[rVV10] C18H16Cl2N4O2S2 (P-1): atomic volume = 10.5 Å³ per atom; vs measured: volume = 11.07 Å³/atom (300 K, diffraction)
[HSE06] LaIr2Zn2 (I4/mmm): atomic volume = 18.7 Å³ per atom
[HSE06] ordered Cd0.25Zn0.75S0.5Se0.5 (Pmm2): atomic volume = 22.8 Å³ per atom
[HSE03] La3ScPt4 (P4/mmm): atomic volume = 22.7 Å³ per atom
[PBEsol] Sr2RhAl (R3m): atomic volume = 32.0 Å³ per atom
[r²SCAN] Al3CoNi (P3m1): atomic volume = 13.4 Å³ per atom
[PBEsol] Al5PtNi2 (I4/mmm): atomic volume = 13.2 Å³ per atom
[PET-OMat-S (machine-learned potential)] Y3Mn4Ge4 (Immm): atomic volume = 18.2 Å³ per atom